Task: estimate the PBE result for the (100) surface of Mg5SSe3Te (space group Imm2) (6.4 Å film).
Answer: valence band maximum below the vacuum level 5.35 eV

Task: estimate the PBEsol result for Hf₃TiSi₂Ge₂ (space group Fmmm, #69) (remark: doubtful: it includes the strain energy of another functional's geometry).
Answer: enthalpy of mixing ΔH_mix from the Pmmm end members Ti₂SiGe and Hf₂SiGe 17.62 meV/atom

Q: What does HSE06@PBE give for β-Ga₂Se₃?
A: The theoretical lowest direct band-gap energy E_dir is 1.803 eV.
Measurements on it find a band gap of 2.28 eV (optical absorption edge).

Task: estimate the PBE+D3(BJ) result for a sheet of HfPtSSe3 (space group Cm) (1 layer).
Answer: average nearest-neighbour interatomic distance 2.519 Å, thickness excluding van der Waals radii 3.304 Å, lattice constant a 3.674 Å and unit-cell edge length b 6.058 Å

Task: estimate the PBE result for PtNiSi₂ (platinum nickel silicide) (space group Pmn2₁, #31).
Answer: formation enthalpy -0.57 eV/atom

Q: What does HSE03 give for zinc blende BAs?
A: The theoretical energy band gap is 1.69 eV.
In experiments on it, the band gap is 1.82 eV (cubic (zinc blende), single crystal, 300 K, UV-visible absorption).

Task: estimate the LDA result for a two-dimensional structure of HfSnS₂Se₂ (space group P2/m, #10) (1-layer slab).
Answer: electron work function 6.08 eV

Q: What does PBEsol give for a (001)-oriented surface of ZnTa₂O₆ (zinc tantalum oxide) (space group C2, #5) (17.5 Å thick layer)?
A: The average nearest-neighbour interatomic distance is 1.872 Å, the slab thickness between the outermost nuclei is 17.33 Å and the separation of the closest pair of atoms is 1.788 Å.